First-principles data

RbKNaBi (F4̄3m); SCAN+rVV10; formation energy per atom: -0.45 eV/atom
Au₂ZnGeSe₄ (I4̄); PET-OMAD-S+D3(BJ) (machine-learned potential); formation energy per atom: -0.10 eV/atom
Zr₂Ta₃Al (Cmmm); r²SCAN+rVV10; formation energy per atom: 0.01 eV/atom
InAl4PSb4 (R3m); optB88-vdW (remark: doubtful: it includes the strain energy of another functional's geometry); formation energy per atom: -0.24 eV/atom
BiInO3 (Cm); DFT (PBEsol); formation energy per atom: -1.38 eV/atom
tetragonal SiS2 (I-42d); DFT-LDA; formation energy per atom: -0.75 eV/atom [experiment: SiS2 (Ibam): formation enthalpy -250 kJ/mol (298 K, thermochemical tables)]
ordered Zr₀.₅Hf₀.₅N (Pmmn); HSE06 hybrid DFT (remark: doubtful: it includes the strain energy of another functional's geometry); formation energy per atom: -1.81 eV/atom
Zr₂PdSb₃ (P4̄m2); PET-OMAD-S (machine-learned potential); formation energy per atom: -0.66 eV/atom
Ti2Ag (I4/mmm); HSE06 hybrid DFT (remark: doubtful: it includes the strain energy of another functional's geometry); formation energy per atom: -0.05 eV/atom [experiment: formation enthalpy -6.901 kJ/mol, or -0.02384 eV/atom (powder, direct synthesis calorimetry)]
Pt₂AgAu₅ (I4/mmm); LAK (remark: doubtful: it includes the strain energy of another functional's geometry); formation energy per atom: 0.04 eV/atom
TaNi₂P₂ (P3̄m1); r²SCAN+rVV10; formation energy per atom: -0.69 eV/atom
LuSb₂O₄Cl (P4/mmm); SCAN+rVV10; formation energy per atom: -2.27 eV/atom
eta-AuSn₄ (Ccce); optB88-vdW (remark: doubtful: it includes the strain energy of another functional's geometry); formation energy per atom: -0.05 eV/atom [experiment: AuSn4 (phase not stated): formation enthalpy -9.25 kcal/mol (298.15 K)]
ZnRhCuSi (F4̄3m); DFT-LDA (remark: doubtful: it includes the strain energy of another functional's geometry); formation energy per atom: -0.20 eV/atom
Li₂GeS₃ (Cc); DFT (PBEsol); formation energy per atom: -0.92 eV/atom
ordered HfS₁.₇₅Te₀.₂₅ (Pm); HSE06+D3(BJ); formation energy per atom: -1.76 eV/atom